First-principles data

We ran r2SCAN on GaInCo4Nb2 [R-3m, #166] and found that its energy difference ΔE = E(AFM) − E(FM) with both states in the same structure is 107.3 meV per magnetic atom, its change in the magnetic energy difference (antiparallel minus parallel) per 1% volume increase is -3.48 meV per magnetic atom, its relative volume excess of the ferromagnetic state over the antiparallel spin state is -1.06 % and its moment magnitude with parallel spin alignment relative to that with antiparallel alignment is 0.91. When Os2Ni2Ta9C7 [I4/mmm, #139] is calculated with r2SCAN, the volume per atom is 12 Å^3/atom. We ran the RPA on formation and cohesion (on PBEsol's orbitals) on C15b Be5Au and found that its cohesive energy in the random-phase approximation is 3.29 eV/atom and its E_f (RPA) is -0.09 eV/atom. When AgSmGe [P-62m, #189] is calculated with PBE, the volume per atom is 22 Å^3/atom. When Al3Mn4Si5 [P4mm, #99] (double counting: fixed, kelvin: 600) is calculated with PBEsol+DMFT at 600 K with a fixed double counting, the magnetic-ion contribution to the states at the poorer edge of the DMFT gap (0 if there is no gap or a wide band sets it) is 0.0 % and the average long-lived magnetic moment of the Mn atoms from DMFT is 0.4 μB. As measured, V2NiO6 (P-1) has a volume of 10.88 Å³/atom (diffraction). We ran r2SCAN+U on V2NiO6 [C2/c, #15] and found that its volume per atom is 13 Å^3/atom. When AlCaF5 [Pnma, #62] (compare: mixture) is calculated with LDA, the LDA-calculated energy gap is 7.30 eV. We ran r2SCAN on Ni2ZrAl [Fm-3m] and found that its volume per atom is 14 Å^3/atom. We ran HSE06 on TlPF6Kr2 [Fm-3m, #225] and found that its computed lowest direct bandgap is 7.92 eV. When Pb2Zn2CaSr [P3m1, #156] is calculated with r2SCAN, the volume per atom is 26 Å^3/atom. When Mo2Ta2O11 [R-3m, #166] is calculated with r2SCAN, the density ρ is 5.13 g/cm³, the decomposition energy (negative if stable) is -4 meV per atom and the cohesive energy is 6.45 eV/atom. We ran r2SCAN+rVV10 on PNS [Cc] and found that its density ρ is 2.57 g/cm³, its decomposition energy (negative if stable) is 94 meV per atom and its cohesive energy is 4.06 eV/atom. We ran r2SCAN+U+rVV10 on InMnCaO4 [P2_1, #4] and found that its largest atomic magnetic moment is 3.30 μB, its net magnetization is 0.00 T and its E(lowest non-FM order) − E(FM) is -10 meV per magnetic atom. When CuYOSe [P4/nmm, #129] is calculated with PBE, the net spin moment is 0.0 μB per atom. When Mn2CsAsS [I4mm, #107] is calculated with PBE, the formation energy from the elements is -0.6 eV/atom. We ran r2SCAN+U on K2MnTiCl6 [Pmc21] and found that its density ρ is 2.48 g/cm³ and its decomposition energy (negative if stable) is 12 meV per atom. When Zn4BaGe4 [I4/m, #87] is calculated with r2SCAN, the density ρ is 5.99 g/cm³, the decomposition energy (negative if stable) is 194 meV per atom, the cohesive energy is 2.67 eV/atom and the electronic DOS g(EF) is 0.28 per eV per atom. We ran r2SCAN+U+rVV10 on W2Mn3Cl12 [P31m, #157] and found that its largest atomic magnetic moment is 4.44 μB, its net magnetization is 0.14 T and its E(lowest non-FM order) − E(FM) is -133 meV per magnetic atom. We ran an optimally tuned hybrid with spin-orbit coupling on CsRbBr2 [Fm-3m] and found that its computed bandgap is 7.4 eV. Measurements on WZnO4 (P2/c) find a density of 7.8 g/cm³ (experimental density). We ran r2SCANh on WZnO4 [P2/c, #13] and found that its computed lowest direct bandgap is 4.24 eV, its density ρ is 7.96 g/cm³ and its decomposition energy (negative if stable) is -56 meV per atom. When Mg4ZnO5 [R-3m] is calculated with r2SCANh, the net spin moment is 0.0 μB per atom. When SrPb2(PF6)F5 [P1] is calculated with LDA, the density ρ is 5.89 g/cm³. We ran PBE on PtY2I2 [P-3m1, #164] and found that its volume per atom is 35 Å^3/atom. When Co3Re3W2B4 [Pm, #6] is calculated with r2SCAN, the bulk modulus B0 is 358 GPa.